DFT results

- double perovskite Sr₂ZnMoO₆ [I4/m]: r2SCANh cell volume per atom 12.3 Å³/atom [experiment: volume = 12.46 Å³/atom (diffraction)]
- Cs₂AgRhCl₆ [Fm3̄m]: r2SCAN cell volume per atom 26.4 Å³/atom
- LaVO₃ [C2/c]: r2SCAN+U+rVV10 cell volume per atom 12.0 Å³/atom [experiment: LaVO3 (Pnma): volume = 12.08 Å³/atom (diffraction)]
- LiFeCoGe [F4̄3m], treated as non-magnetic: r2SCAN cell volume per atom 10.8 Å³/atom
- YHBr₂ [P6₃/mmc]: r2SCAN+rVV10 cell volume per atom 22.1 Å³/atom
- Hg₂MnTeO₆ [R3̄]: r2SCAN+U cell volume per atom 12.5 Å³/atom
- antifluorite K₂IrCl₆: PBE cell volume per atom 27.4 Å³/atom
- RbAcS₂ [P6₃/mmc]: HSE06 cell volume per atom 33.0 Å³/atom
- Mn₂CoPt₄ [P2/m]: r2SCAN cell volume per atom 14.4 Å³/atom
- Tb₄AsTe₃ [I4/mmm]: r2SCAN+rVV10 cell volume per atom 28.0 Å³/atom
- Mg2OsSi [P63/mmc]: r2SCAN cell volume per atom 16.8 Å³/atom
- PbReO₃ [Imma]: r2SCAN cell volume per atom 12.7 Å³/atom